First-principles data

We ran DFT-PBEsol on MgHgS2 (P-4m2) (-1.2% biaxial strain in the (001) plane) (remark: doubtful) and found that its ⟨ε_∞⟩ is 6.420 and its static refractive index n(0) averaged over directions is 2.534. We ran DFT-PBEsol on TaCu (R-3m, #166) (remark: doubtful: it includes the strain energy of another functional's geometry) and found that its ΔE relative to P63/mmc is -323.7 meV/atom. We ran DFT-PBEsol on B₄N₃P (Cm, #8) ((001) plane strained biaxially by +0.75%) (remark: without LO-TO splitting) and found that its top zone-centre optical mode is 1072 cm⁻¹. When TiMo₂N₃ (P-3m1, #164) is calculated with DFT-r2SCAN, the mean atomic volume is 9.8 Å³/atom. Measurements on TiS2 (P-3m1) find a volume of 18.96 Å³/atom (diffraction). When titanium(IV) sulfide (P-3m1, #164) is calculated with DFT (LDA), the mean atomic volume is 17.3 Å³/atom. When CoRu₃Si₈ (Cmmm, #65) is calculated with DFT-PBEsol, the N(E) within ~0.4 eV of E_F is 0.441 states/eV per atom. When ordered Sn₀.₂₅Si₀.₇₅O₂ (P2/m, #10) (+1.5% [001] uniaxial strain, lateral dimensions fixed) is calculated with DFT-PBEsol, the hole conductivity effective mass (directional harmonic mean) is 1.369 m₀, the strain energy is 2.073 meV/atom and the uniaxial tensile stress (negative in compression) is 5.561 GPa. When MoPF (P-6m2) is calculated with DFT (LDA), the net spin moment is 0.04 μ_B/atom. We ran DFT (LDA) on ordered Mg₀.₈Cd₀.₂O (Immm, #71) and found that its formation enthalpy is -2.65 eV atom⁻¹. We ran PBE+U on GdAu₂Sb₂ (P2₁/m, #11) and found that its net spin moment is 0.00 μ_B/atom. We ran PET-MAD-S 1.6 (machine-learned potential) on SnSe₂O₆ (Pa-3, #205) (+1.5% strain applied along the [001] axis) and found that its strain energy is 0.338 meV/atom and its uniaxial tensile stress (negative in compression) is 0.457 GPa. When Mg₂TaSb₃O₁₂ (Cmm2, #35) is calculated with DFT (LDA), the calculated min. direct gap is 1.936 eV. We ran WC on Mg₂CdZn₃Se₆ (P3m1, #156) (+1% biaxial (11-20) strain at constant perpendicular cell length) and found that its calculated band gap E_g is 1.07 eV. When ordered HgS₀.₆Se₀.₄ (R3m, #160) is calculated with PET-MAD-S 1.6+D3(BJ) (machine-learned potential), the VRH shear modulus G is 12.26 GPa, the aggregate Young's modulus Y (VRH) is 34.14 GPa, the stiffness matrix element C11 is 70.57 GPa, the stiffness matrix element C12 is 47.51 GPa, the stiffness matrix element C13 is 39.19 GPa and the stiffness matrix element C33 is 82.69 GPa. When Hf₂Zr₄Ni₃Pt₃Ge₆ (P-4m2, #115) (applied [100]–[001] shear of +0.75%) is calculated with DFT-PBEsol, the calculated band gap E_g is 0.45 eV. When Cu₆PtGa (P4/mmm, #123) ((110) plane strained biaxially by -1%) is calculated with DFT-PBE, the calculated band gap E_g is 0.00 eV. When a sheet of ordered GaTe₀.₅Se₀.₅ (uniaxial strain of -1% in the sheet plane, transverse to the shortest primitive vector) is calculated with DFT-r2SCAN, the lowest optical-branch frequency at the BZ center (negative for an imaginary mode) is 45.91 cm⁻¹. When ordered Al₀.₅In₀.₅GaS₃ (R3, #146) (-1.5% strain applied along the [11-20] axis) is calculated with GW (G₀W₀@PBEsol), the calculated band gap E_g is 1.97 eV. We ran GFN1-xTB (tight binding) on Bi₅AsSe₃Te₃ (P3m1, #156) (remark: without LO-TO splitting) and found that its top zone-centre optical mode is 218 cm⁻¹. We ran GFN1-xTB (tight binding) on WSSe (P-3m1, #164) (-1% strain applied along the [11-20] axis) and found that its mean atomic volume is 17.8 Å³/atom. When CoNiSi₄ (R-3m, #166) (-2% strain applied along the [11-20] axis) is calculated with DFT-PBEsol, the mean atomic volume is 12.6 Å³/atom. We ran DFT-r2SCAN on LiIr₆P₄ (P-6m2, #187) and found that its formation enthalpy is -0.50 eV atom⁻¹. We ran DFT-PBE on tungsten trisulphide (P2₁/c, #14) and found that its volumetric mass density is 4.114 g/cm^3, its mean nearest-neighbor separation is 2.228 angstrom, its unit-cell edge length a is 7.772 angstrom, its lattice parameter b is 8.227 angstrom, its lattice parameter c is 8.294 angstrom and its lattice parameter β (conventional cell) is 121.5 deg. We ran PET-OMat-S (machine-learned potential) on rock-salt VC (Fm-3m) (+2% biaxial strain in the (001) plane, other dimensions held) and found that its strain energy is 16.12 meV/atom and its average in-plane stress (tensile positive) is 13.69 GPa.